Simulation summary

compound; space group; system; theory; remark; result; observed
4H-Ge; P63/mmc; started as P63/mmc; WC; -; calculated VBM–CBM gap 0.0 eV; -
trigonal Au-Pd-Ag-Sn compound AuPd2AgSn2; P-3m1; lattice fixed to that of AuPd2InSn2; PBE; -; electronic DOS in a window of about ±0.2 eV centered on the Fermi energy 0.376 states/eV per atom; -
In2ScN3; P-3m1; -; PBEsol; -; "directional harmonic mean hole mass ⟨1/mh*⟩⁻¹ 0.405 mₑ; G_Hill 109.9 GPa; aggregate Young's modulus Y (VRH) 276.3 GPa; single-crystal elastic constant C11 364.4 GPa; single-crystal elastic constant C12 112.4 GPa"; -
half-Heusler YNiBi; F-43m; -; GW (G0W0 from PBE); -; calculated direct band gap 1.051 eV; -
WC-type molybdenum monocarbide; -; under 20 GPa; PBEsol; -; cell volume per atom 10 Å3/atom; -
VAs; P63/mmc; -; TPSS; -; "electronic DOS in a window of about ±0.2 eV centered on the Fermi energy 0.635 states/eV per atom; average band velocity magnitude at EF 2.262 10⁵ m/s"; -
rhombohedral carbon; R-3m; under 4 GPa; rev-vdW-DF2; -; "unit cell dimension a 2.457 angstrom; unit cell dimension c 19.11 angstrom; mass per unit volume 2.397 g/cm3; avg. NN distance rNN 1.418 angstrom; distance from carbon to the closest atom in its first coordination shell 1.418 angstrom; maximum first-shell bond length around carbon 1.418 angstrom"; C (lonsdaleite, P63/mmc) at ambient pressure: density = 3.51 g/cm³
tetragonal gallium aluminum phosphide (Ga3AlP4); I-42m; -; PBEsol+D3(BJ); doubtful; electron effective mass m* 0.35 mₑ; -
tetragonal CsBr2F; P4/mmm; biaxial ε∥ = +3%, (001) plane; r2SCAN; -; "unit cell dimension a 4.399 angstrom; unit cell dimension c 7.292 angstrom; mass per unit volume 3.668 g/cm3; avg. NN distance rNN 2.580 angstrom; distance from fluorine to the closest atom in its first coordination shell 2.458 angstrom; maximum first-shell bond length around fluorine 2.458 angstrom"; -
cubic Ti-W-Mo-Ni compound TiWMoNi; F-43m; -; PBEsol; -; "single-crystal elastic constant C44 99.85 GPa; Drude ħω_p (rms average over x, y and z) 4.738 eV; directionally averaged resistivity–mean free path product 6.827 10⁻¹⁶ Ω m²; VRH Poisson's ratio 0.353; polycrystalline P-wave velocity 5.442 km s⁻¹; vt (polycrystal) 2.594 km s⁻¹"; -
hexagonal Ti-Ta-Ru compound TiTaRu2; P-6m2; -; PBEsol; -; "ρλ perpendicular to the c-axis 7.160 10⁻¹⁶ Ω m²; bulk resistivity × MFP, c direction 12.04 10⁻¹⁶ Ω m²"; -
rhombohedral scandium aluminum nitride (ScAlN2); R3m; uniaxial [1-100] strain of -1.6%; BLYP; -; calculated VBM–CBM gap 3.1 eV; -
rock-salt SrS; Fm-3m; at 2 GPa; PBEsol; -; "VRH Poisson's ratio 0.250; polycrystalline P-wave velocity 5.369 km s⁻¹; vt (polycrystal) 3.098 km s⁻¹; elastic Debye temperature θD 346.7 K"; -
gallium monoarsenide; -; -; GFN1-xTB (tight binding); -; cell volume per atom 24 Å3/atom; volume = 22.59 Å³/atom (diffraction)
W; Im-3m; -; LDA; -; bulk modulus B0 341 GPa; bulk modulus = 311 GPa (bcc)
rhombohedral calcium subnitride; R-3m; under 3 GPa; r2SCAN; -; "electronic DOS in a window of about ±0.2 eV centered on the Fermi energy 0.281 states/eV per atom; average band velocity magnitude at EF 4.832 10⁵ m/s; Drude ħω_p (rms average over x, y and z) 2.844 eV; in-plane Drude plasma frequency 3.401 eV; ħω_p,c 1.063 eV; directionally averaged resistivity–mean free path product 29.64 10⁻¹⁶ Ω m²"; Ca2N (R-3m) at ambient pressure: plasma energy = 2.78 eV (Drude-Lorentz fit to reflectivity)